First-principles data

Crystal; Symmetry; Case; Method; Remark; Highest-frequency Γ mode without LO–TO splitting [cm⁻¹]; measured
IrNaTe₂; P6₃/mmc; -1.5% biaxial strain in the (0001) plane; GGA-PBEsol; without LO-TO splitting; 194; -
GeBiTe3; R-3; -; PET-OMat-S+D3(BJ) (machine-learned potential); without LO-TO splitting; 276; -
CaLi₂I₄; Cmmm; -; r²SCAN+D3(BJ); without LO-TO splitting; 269; -
Nb₃Ti; Immm; -; GGA-PBEsol; without LO-TO splitting; 222; -
ZrNiCuZn; F-43m; -; GGA-PBEsol; without LO-TO splitting; 227; -
HfNi2Si2; I4/mmm; -; r²SCAN; without LO-TO splitting; 517; -
AlCd₂; Cmmm; on the lattice of Zn2Al; HSE06; without LO-TO splitting; 308; -
Bi2O2Te; I4/mmm; +0.8% biaxial strain in the (001) plane; GGA-PBEsol; without LO-TO splitting; 384; -
ferroelectric lithium tantalate; -; +1.6% biaxial strain in the (10-10) plane, other dimensions held; r²SCAN; without LO-TO splitting; 903; -
Nb₂Ta₂Ti; C2/m; -; r²SCAN; without LO-TO splitting; 189; -
rhombohedral aluminum carbide; R3̄m; +3.6% shear strain between [0001] and [11-20]; PBEsol0; without LO-TO splitting; 900; Al4C3 (R-3m): highest zone-centre phonon = 864 cm⁻¹ (the highest of six Raman-active modes, at room temperature, by Raman spectroscopy, on a powder)
PtS (platinum(II) sulfide); P4₂/m; -1.5% uniaxial strain along [110]; PET-MAD-S 1.6 (machine-learned potential); without LO-TO splitting; 439; -